First-principles data

We ran PW91 on the (111) surface of vacancy-ordered double perovskite K2PtBr6 [Fm-3m] (12.2 Å film) and found that its valence band maximum below the vacuum level is 6.4 eV.

We ran PBE on a (11-20)-oriented In2GaAlO6 surface [R-3, rhombohedral] (film 10.5 angstroms in thickness) and found that its valence band maximum below the vacuum level is 6.7 eV.

When the (10-10) surface of wurtzite InN [P63mc] (9.2 Å film) is calculated with PBEsol, the valence band maximum below the vacuum level is 5.2 eV.

When a two-dimensional crystal of boron nitride [P-6m2, hexagonal] (layer count 4) is calculated with HSE06@PBE (remark: doubtful), the valence band maximum below the vacuum level is 6.7 eV.

We ran HSE06@PBE on a two-dimensional crystal of orthorhombic germanium selenide (1L nanosheet) and found that its valence band maximum below the vacuum level is 4.8 eV. In the lab, GeSe (orthorhombic (GeS-type, Pnma)) shows an ionisation energy of 5.47 eV (photoemission).

We ran r2SCAN on a (100)-oriented HfSnO4 surface [Cmmm, orthorhombic] (film 6.8 angstroms in thickness) and found that its valence band maximum below the vacuum level is 8.0 eV.

We ran HSE06@PBE on a two-dimensional crystal of silver tetrachloroaluminate [C2/m, monoclinic] (layer count 2) and found that its valence band maximum below the vacuum level is 7.7 eV.

We ran WC on a (110)-oriented gallium phosphide surface (film 5.8 angstroms in thickness) and found that its valence band maximum below the vacuum level is 5.4 eV. When it is measured, the ionisation energy is 5.98 eV (single crystal, (110) face, 1x1 surface).